{"compound": "trigonal CsCe₂Cl₆", "space_group": "No. 162", "method": "r²SCAN+U", "shear modulus G [GPa]": 3.8, "Young's modulus [GPa]": 10.0, "ν": 0.33, "density [g/cm³]": 2.86, "hydrostatic bulk modulus [GPa]": 8.3, "elastic anisotropy (universal index)": 2.3}
{"compound": "hexagonal Ta₃TeI₇", "space_group": "No. 186", "method": "r²SCAN+rVV10", "shear modulus G [GPa]": 18.3, "Young's modulus [GPa]": 45.5, "ν": 0.24, "density [g/cm³]": 7.34, "hydrostatic bulk modulus [GPa]": 24.6, "elastic anisotropy (universal index)": 3.7}
{"compound": "monoclinic Ca₃Mo₂O₇", "space_group": "No. 9", "method": "r²SCAN+U", "shear modulus G [GPa]": 67.6, "Young's modulus [GPa]": 177, "ν": 0.31, "density [g/cm³]": 4.62, "hydrostatic bulk modulus [GPa]": 155, "elastic anisotropy (universal index)": 0.38}
{"compound": "La3Ni2O7", "space_group": "Cmcm", "expt.": "bulk modulus 143.6 GPa (bilayer Ruddlesden-Popper (2222), single crystal, high-pressure single-crystal XRD)", "method": "r²SCAN+U", "shear modulus G [GPa]": 65.7, "Young's modulus [GPa]": 173, "ν": 0.32, "density [g/cm³]": 7.06, "hydrostatic bulk modulus [GPa]": 155, "elastic anisotropy (universal index)": 0.12}
{"compound": "Sr2Rh4ZnSn3", "space_group": "P-4m2", "method": "r2SCAN", "shear modulus G [GPa]": 30.3, "Young's modulus [GPa]": 82.6, "ν": 0.36, "density [g/cm³]": 7.83, "hydrostatic bulk modulus [GPa]": 99.8, "elastic anisotropy (universal index)": 0.36}
{"compound": "orthorhombic SrLa₂GeN₄", "space_group": "No. 63", "method": "r2SCAN", "shear modulus G [GPa]": 49.5, "Young's modulus [GPa]": 129, "ν": 0.30, "density [g/cm³]": 5.96, "hydrostatic bulk modulus [GPa]": 107, "elastic anisotropy (universal index)": 0.59}
{"compound": "Ta6NbPt", "space_group": "Amm2", "method": "r2SCAN", "shear modulus G [GPa]": 56.7, "Young's modulus [GPa]": 156, "ν": 0.38, "density [g/cm³]": 16.3, "hydrostatic bulk modulus [GPa]": 212, "elastic anisotropy (universal index)": 0.08}
{"compound": "monoclinic La₆Rh₃Au", "space_group": "No. 11", "method": "r2SCAN", "shear modulus G [GPa]": 13.0, "Young's modulus [GPa]": 35.6, "ν": 0.37, "density [g/cm³]": 7.49, "hydrostatic bulk modulus [GPa]": 43.5, "elastic anisotropy (universal index)": 1.2}
{"compound": "orthorhombic BaLa₄Cr₄TiO₁₅", "space_group": "No. 65", "method": "r²SCAN+U", "shear modulus G [GPa]": 116, "Young's modulus [GPa]": 289, "ν": 0.25, "density [g/cm³]": 6.65, "hydrostatic bulk modulus [GPa]": 194, "elastic anisotropy (universal index)": 0.05}
{"compound": "rhombohedral SrMg₂Ag₄Al", "space_group": "No. 166", "method": "r2SCAN", "shear modulus G [GPa]": 21.8, "Young's modulus [GPa]": 57.3, "ν": 0.31, "density [g/cm³]": 5.73, "hydrostatic bulk modulus [GPa]": 49.4, "elastic anisotropy (universal index)": 1.8}
{"compound": "sulvanite-type Cu₃TaSe₄", "space_group": "No. 215", "method": "r2SCAN", "shear modulus G [GPa]": 24.4, "Young's modulus [GPa]": 60.2, "ν": 0.23, "density [g/cm³]": 6.27, "hydrostatic bulk modulus [GPa]": 37.7, "elastic anisotropy (universal index)": 0.24}
{"compound": "rhombohedral Zr₂Ta₃W", "space_group": "No. 166", "method": "r2SCAN", "shear modulus G [GPa]": 44.8, "Young's modulus [GPa]": 124, "ν": 0.38, "density [g/cm³]": 12.7, "hydrostatic bulk modulus [GPa]": 169, "elastic anisotropy (universal index)": 0.27}
{"compound": "MnAl2", "space_group": "Cmcm", "method": "r2SCAN", "shear modulus G [GPa]": 83.4, "Young's modulus [GPa]": 196, "ν": 0.18, "density [g/cm³]": 4.27, "hydrostatic bulk modulus [GPa]": 101, "elastic anisotropy (universal index)": 0.32}
{"compound": "Cs2NiO2", "space_group": "I4/mmm", "method": "r²SCAN+U+rVV10", "shear modulus G [GPa]": 10.6, "Young's modulus [GPa]": 28.3, "ν": 0.34, "density [g/cm³]": 4.65, "hydrostatic bulk modulus [GPa]": 28.6, "elastic anisotropy (universal index)": 1.2}
{"compound": "orthorhombic Y₆Ag₅Ga", "space_group": "No. 65", "method": "r2SCAN", "shear modulus G [GPa]": 31.7, "Young's modulus [GPa]": 82.9, "ν": 0.31, "density [g/cm³]": 6.67, "hydrostatic bulk modulus [GPa]": 72.1, "elastic anisotropy (universal index)": 0.15}
{"compound": "monoclinic Na₃Mg(CO₃)(PO₄)", "space_group": "No. 11", "expt.": "density 2.723 g/cm³ (bradleyite, calculated from X-ray cell)", "method": "r2SCAN", "shear modulus G [GPa]": 22.1, "Young's modulus [GPa]": 60.0, "ν": 0.36, "density [g/cm³]": 2.77, "hydrostatic bulk modulus [GPa]": 67.2, "elastic anisotropy (universal index)": 9.4}